formula; space group; case; theory; remark; result; experiment
MnCoB8; P2/m; (001) in-plane biaxial strain of -1.5%; vdW-DF-cx; -; "density of states within about 0.2 eV of the Fermi energy 0.400 states/eV per atom; electron spin polarization in an energy window around EF -2.55 %; largest on-site spin moment 0.536 Bohr magnetons"; -
Ba3SeTe2; P-6m2; -; rev-vdW-DF2; -; electron effective mass 0.49 m_0; -
stannite-type Cu2HgSnSe4; -; -; vdW-DF-C09; -; average volume per atom 24.6 Å3/atom; volume = 24.25 Å³/atom (diffraction)
Be3CoO4; I-42m; -; PBE; -; heat of formation -2.11 eV/atom; -
Pb8C7Ge; P3m1; -; rev-vdW-DF2; -; average volume per atom 20.3 Å3/atom; -
Nb2CN; R-3m; (10-10) in-plane biaxial strain of +1.5%; MS2; -; "density of states within about 0.2 eV of the Fermi energy 0.304 states/eV per atom; mean Fermi speed 7.341 10⁵ m/s"; -
SrTiO3; Amm2; -; GW (G0W0@PBE); -; calculated Eg (direct) 3.852 eV; SrTiO3 (perovskite, Pm-3m): smallest direct gap = 3.75 eV (ellipsometry)
VIrSb; Pbca; -; PBE; -; largest on-site spin moment 0.000 Bohr magnetons; -
Al2CS; P3m1; -; HSE06; -; calculated Eg (direct) 3.337 eV; -
PbO; Pmn21; -; PBE+D3(BJ); doubtful; "lattice parameter b 5.952 Å; lattice constant c 3.590 Å; average distance from the Pb site to its 3 nearest neighbors 2.347 Å"; -
GeSiO4; Cc; (001)-plane biaxial strain: +1.6%, cell clamped out of plane; PBE; doubtful; "mean NN distance 1.664 Å; distance from oxygen to the closest atom in its first coordination shell 1.637 Å; longest O bond length in the first coordination shell 1.773 Å"; -
Hf3V2N5; R-3m; ε_[0001] = +3%, uniaxial; PBE; -; average volume per atom 10.7 Å3/atom; -